Simulation summary

hybrid DFT (HSE06) predicts that a (110) surface slab of Zr$_2$ScMg (about 9 Å thick, with Li for the outermost Mg) has a theoretical band gap of 0.00 eV.

DFT (r2SCAN) predicts that FeNi2S4 (space group I41/amd) has a density of states within about 0.4 eV of the Fermi level of 0.523 states/eV per atom.

DFT (r2SCAN) gives Cd-site Cu ($\mathrm{Cu_{Cd}}$) (site 2 of 2) in HgCd$_2$AsI$_3$ (space group Pm) (1 in 8) a lattice constant a of 7.433 Å, a lattice constant b of 4.449 Å, a lattice constant c of 7.994 Å, a mean distance from the doped site to its 4 nearest neighbours of 2.571 Å and a change in volume per atom of -3.093 %.

PET-OMat-S (machine-learned potential) gives GaCdAgSe$_3$ (space group Cc) a shear modulus (Hill average) of 15.71 GPa, a Young's modulus (Hill average) of 42.35 GPa, a highest zone-centre vibration of the computed cell of 245.9 cm⁻¹, a Poisson's ratio (Hill average) of 0.348, a longitudinal speed of sound in a polycrystal of 3.544 km/s and a transverse speed of sound in a polycrystal of 1.712 km/s.

WC gives C-site N ($\mathrm{N_{C}}$) in InZr$_6$C (space group R-3) (1 in 4) a density of states within about 0.4 eV of the Fermi level of 1.009 states/eV per atom.

MACE-MPA-0 (machine-learned potential) predicts that a neutral Li interstitial ($\mathrm{Li_{i}}$) in ordered ScP$_{0.5}$As$_{0.5}$ (space group P4/mmm) (32-atom cell, from the pure elements) has a defect formation energy of 0.51 eV.

r2SCAN+SOC gives a (0 0 1)-oriented In$_2$Au$_6$Pd surface (space group C2/m) (8.0 Å film) (remark: doubtful: it includes the strain energy of another functional's geometry) a surface energy of 0.99 J/m2.

DFT-PBEsol predicts that Ni substituting for Cr (next to 2 Cr and 6 V) in V3Cr3Mn2 (space group Pmmm) (1 in 12) has a substitution energy of 0.45 eV.

HLE16 predicts that ordered In$_{0.2}$Al$_{0.8}$P$_{0.8}$As$_{0.2}$ (space group R3m) has a hole mass (harmonic mean over directions) of 0.428 m_e.

DFT (r2SCAN) gives As-site Te ($\mathrm{Te_{As}}$) in Ga$_6$P$_4$AsSb (space group Pm) (1 in 4) a lattice constant a of 6.875 Å, a lattice constant b of 3.996 Å, a lattice constant c of 9.758 Å, a mean distance from the doped site to its 4 nearest neighbours of 2.668 Å and a change in volume per atom of 1.622 %.

PBEsol+D3(BJ) predicts that ordered Ga$_{0.5}$Al$_{0.125}$In$_{0.375}$As$_{0.75}$Sb$_{0.25}$ (space group Cm) (remark: doubtful: it includes the strain energy of another functional's geometry) has an energy of mixing from Ga2Al2As3Sb and Ga2In2As3Sb in the Cmm2 structure of 4.909 meV/atom.

DFT-PBEsol predicts that D024 TiPd3 (space group P63/mmc) has an energy of formation of -0.68 eV/atom. Measurements on it find a formation enthalpy of -260 kJ/mol, or -0.6737 eV/atom (powder, direct synthesis calorimetry).

PET-OMat-S (machine-learned potential) predicts that Ni2Pt2TiSi3 (space group P2) has a volume of 13.5 Å³/atom.

DFT (LDA) gives vanadium-site Sn ($\mathrm{Sn_{V}}$) in V$_2$NiSe$_6$ (space group C2/m) (1 in 6) a density of states within about 0.4 eV of the Fermi level of 0.462 states/eV per atom.

rev-vdW-DF2 gives GaAuTe$_2$ (space group Ibam) an energy of formation of -0.19 eV/atom.

DFT-PBEsol predicts that the (010) surface of Co2P2O7 (space group P21/c) (9.7 Å film) (remark: not the ground state) has an electron affinity of 5.39 eV.